Simulation summary

Ag2Nb4O11 (R3c) | r2SCAN | pressure derivative of the band gap: -20.4 meV/GPa | calculated band-gap deformation potential dE_g/d ln V: 3.15 eV | calculated direct-gap volume deformation potential a_V: 3.31 eV | incompressibility K: 154 GPa
monoclinic MgMnV4O12 (No. 5) | r2SCAN+U | pressure derivative of the band gap: -72.6 meV/GPa | calculated band-gap deformation potential dE_g/d ln V: 4.08 eV | calculated direct-gap volume deformation potential a_V: 4.18 eV | normalized volume derivative of the magnetic moment, (V/M)(dM/dV): -0.13 | incompressibility K: 56.2 GPa
trigonal TmCrTeO6 (No. 163) | r2SCAN+U (remark: 4f levels left out; 4f moments left out) | pressure derivative of the band gap: 21.5 meV/GPa | calculated band-gap deformation potential dE_g/d ln V: -3.57 eV | normalized volume derivative of the magnetic moment, (V/M)(dM/dV): 0.12 | incompressibility K: 166 GPa
VB2O4 (C2/c) | r2SCAN+U | pressure derivative of the band gap: 12.5 meV/GPa | calculated band-gap deformation potential dE_g/d ln V: -2.52 eV | calculated direct-gap volume deformation potential a_V: -2.61 eV | normalized volume derivative of the magnetic moment, (V/M)(dM/dV): 0.37 | incompressibility K: 202 GPa
tetragonal ordered Mg0.5Hg0.5SnP2 (No. 82) | r2SCAN+rVV10 | pressure derivative of the band gap: 82.1 meV/GPa | calculated band-gap deformation potential dE_g/d ln V: -5.47 eV | calculated direct-gap volume deformation potential a_V: -5.47 eV | incompressibility K: 66.6 GPa
trigonal In2TeO6 (No. 150) | r2SCAN | pressure derivative of the band gap: 53.1 meV/GPa | calculated band-gap deformation potential dE_g/d ln V: -8.74 eV | calculated direct-gap volume deformation potential a_V: -8.65 eV | incompressibility K: 165 GPa
orthorhombic Au(AsF6)F (No. 74) | r2SCAN | pressure derivative of the band gap: -29.8 meV/GPa | calculated band-gap deformation potential dE_g/d ln V: 0.15 eV | calculated direct-gap volume deformation potential a_V: -0.06 eV | normalized volume derivative of the magnetic moment, (V/M)(dM/dV): -0.16 | incompressibility K: 5.0 GPa
monoclinic RbCr3S5 (No. 12) | r2SCAN | pressure derivative of the band gap: -19.7 meV/GPa | calculated band-gap deformation potential dE_g/d ln V: 1.11 eV | calculated direct-gap volume deformation potential a_V: 1.09 eV | normalized volume derivative of the magnetic moment, (V/M)(dM/dV): 0.31 | incompressibility K: 56.4 GPa
triclinic MnBO3 (No. 2) | r2SCAN+U | pressure derivative of the band gap: -9.5 meV/GPa | calculated band-gap deformation potential dE_g/d ln V: 1.48 eV | calculated direct-gap volume deformation potential a_V: 2.75 eV | normalized volume derivative of the magnetic moment, (V/M)(dM/dV): 0.21 | incompressibility K: 155 GPa
Cu2GaAsSe4 (I-42m) | r2SCAN | pressure derivative of the band gap: -29.2 meV/GPa | calculated band-gap deformation potential dE_g/d ln V: 1.91 eV | calculated direct-gap volume deformation potential a_V: 0.25 eV | incompressibility K: 65.4 GPa
orthorhombic AgInSeS (No. 24) | r2SCAN+rVV10 | pressure derivative of the band gap: 27.2 meV/GPa | calculated band-gap deformation potential dE_g/d ln V: -1.53 eV | calculated direct-gap volume deformation potential a_V: -1.53 eV | incompressibility K: 56.1 GPa
orthorhombic SrRuO3 (No. 63) | r2SCAN | pressure derivative of the band gap: -0.5 meV/GPa | calculated band-gap deformation potential dE_g/d ln V: 0.08 eV | calculated direct-gap volume deformation potential a_V: 0.00 eV | normalized volume derivative of the magnetic moment, (V/M)(dM/dV): 0.57 | incompressibility K: 165 GPa [experimental value: SrRuO3 (Pnma): bulk modulus = 171.7 GPa (polycrystal, 97% dense, ultrasonic pulse-echo)]
monoclinic Ag3PtRh3O8 (No. 12) | r2SCAN | pressure derivative of the band gap: 25.4 meV/GPa | calculated band-gap deformation potential dE_g/d ln V: -3.47 eV | calculated direct-gap volume deformation potential a_V: -2.83 eV | incompressibility K: 137 GPa
C5H9NO2 (P212121) | r2SCAN+rVV10 | pressure derivative of the band gap: 13.5 meV/GPa | calculated band-gap deformation potential dE_g/d ln V: -0.26 eV | calculated direct-gap volume deformation potential a_V: -0.77 eV | incompressibility K: 19.2 GPa
CsC3ON3 (P21/c) | r2SCAN | pressure derivative of the band gap: -112 meV/GPa | calculated band-gap deformation potential dE_g/d ln V: 1.08 eV | calculated direct-gap volume deformation potential a_V: 0.93 eV | incompressibility K: 9.7 GPa
Mn7(HPO4)4(PO4)2 (P-1) | r2SCAN+U | pressure derivative of the band gap: -4.7 meV/GPa | calculated band-gap deformation potential dE_g/d ln V: 0.45 eV | calculated direct-gap volume deformation potential a_V: -0.43 eV | normalized volume derivative of the magnetic moment, (V/M)(dM/dV): 0.04 | incompressibility K: 95.0 GPa